compound & symmetry & case & lab value & theory & remark & result \\
\hline
Hf2N2O & C2/c & -1% biaxial strain in the (001) plane & - & DFT (PBEsol) & - & electron effective mass m* 0.68 m_e \\
zinc-blende ZnS & - & - & band gap 3.54 eV (β, 300 K) & GW (G₀W₀@PBE) & - & calculated bandgap energy 3.38 eV \\
ScAg₃F₂Cl₄ & I4/mmm & - & - & PET-MAD-S 1.6 (machine-learned potential) & - & formation enthalpy -1.63 eV/atom \\
Co₃ZrB₂ & P6/mmm & -1% axial strain in the [11-20] direction & - & DFT (r2SCAN) & without LO-TO splitting & highest phonon wavenumber at q = 0 (without LO–TO splitting) 659 cm-1 \\
TiSe₂ & - & two-dimensional structure, +1.5% equibiaxial in-plane strain & - & DFT (PBEsol) & - & calculated bandgap energy 0.00 eV \\
Cs2ZnSeSO6 & R-3m & R-3m order with 100% unlike pairs & - & DFT (PBEsol) & - & formation enthalpy -1.49 eV/atom \\
Al₄CuRu & P2₁/m & - & - & DFT (PBEsol) & - & electronic density of states near the Fermi level (within about 0.4 eV) 0.408 states/eV per atom \\
Hf₃Ge & Pm-3n & lattice fixed to that of Nb₃Ge & - & DFT (PBE) & - & mean nearest-neighbour distance 2.658 Å; average of the 14 shortest interatomic distances from the Hf site 3.000 Å \\
W₃NbS₇Se & Cm & - & - & PBE+D3(BJ) & - & electronic density of states near the Fermi level (within about 0.4 eV) 0.236 states/eV per atom \\
orthorhombic tridymite (SiO₂) & C222₁ & - & volume 15.08 Å³/atom (diffraction) & PBE+D3(BJ) & - & mean atomic volume 13.4 Å³ per atom \\
Ge₆SiO₈ & P6₃mc & - & - & DFT (PBEsol) & doubtful & electron effective mass m* 0.60 m_e \\
Sr2HfTiO6 & Amm2 & -0.75% biaxial strain in the (001) plane & - & DFT (r2SCAN) & - & mean atomic volume 12.9 Å³ per atom \\
monoclinic ZrO2 & P21/c & +1.6% biaxial strain in the (100) plane & - & rigid-ion Morse (force field) & - & strain energy 8.932 meV/atom; average in-plane stress (tensile positive) 7.396 GPa \\
ε-InSe & P-6m2 & -1.6% biaxial strain in the (0001) plane & - & PET-OMAD-S+D3(BJ) (machine-learned potential) & - & lowest Γ-point phonon frequency excluding acoustic modes (imaginary reported as negative) -30.02 cm-1 \\
Bi₂Sr₂O₅ & P2₁/c & - & - & MACE-MPA-0 (machine-learned potential) & - & formation enthalpy -2.10 eV/atom \\
ZnSiN₂ & P-6m2 & - & - & PBE+D3(BJ) & - & electronic density of states near the Fermi level (within about 0.2 eV) 0.274 states/eV per atom; mean carrier speed at the Fermi energy 5.027 10⁵ m/s \\